Computed values

We ran r²SCAN+rVV10 on PtPbSeTe (Pmn21) (remark: without LO-TO splitting) and found that its top zone-centre optical mode is 224 1/cm.
We ran DFT (r2SCAN) on Au2 Cl6 Ra1 (#71) (remark: without LO-TO splitting) and found that its top zone-centre optical mode is 333 1/cm.
We ran PET-MAD-S 1.6 (machine-learned potential) on Cu2HgGeTe2SSe (Cm) (-2.4% uniaxial strain along [001]) (remark: without LO-TO splitting) and found that its top zone-centre optical mode is 310 1/cm.
When rhombohedral perovskite LaAlO3 (+2.4% uniaxial strain parallel to [1-100]) is calculated with DFT (r2SCAN) (remark: without LO-TO splitting), the top zone-centre optical mode is 751 1/cm.
When O2 S1 (#19) is calculated with HSE06+D3 (remark: without LO-TO splitting), the top zone-centre optical mode is 1365 1/cm. Experimentally, O2 S1 (Aea2) has a highest zone-centre phonon of 1322 cm⁻¹ (infrared absorption).
We ran BLYP on Ba1 Cd3 Pt1 (#107) (remark: without LO-TO splitting) and found that its top zone-centre optical mode is 127 1/cm.
We ran AM05 on Ca1 Sb2 Ti1 (#160) (remark: without LO-TO splitting) and found that its top zone-centre optical mode is 226 1/cm.
When Ti6O (P-31m) (+1% biaxial strain in the (11-20) plane) is calculated with hybrid DFT (HSE06) (remark: without LO-TO splitting), the top zone-centre optical mode is 502 1/cm.
When Cs3 O2 S2 Ta1 (#44) (pressurized to 1.5 GPa) is calculated with DFT (r2SCAN) (remark: without LO-TO splitting), the top zone-centre optical mode is 857 1/cm.
We ran HISS+SOC on Cu2 In1 La1 O4 (#164) (+3% biaxial strain in (0001), no Poisson relaxation) (remark: without LO-TO splitting) and found that its top zone-centre optical mode is 695 1/cm.
We ran DFT (r2SCAN) on Mo3 Nb4 Ni1 (#47) (remark: without LO-TO splitting) and found that its top zone-centre optical mode is 255 1/cm.
When N4 Ru1 Ti1 W2 (#25) is calculated with MACE-MPA-0 (machine-learned potential) (remark: without LO-TO splitting), the top zone-centre optical mode is 552 1/cm.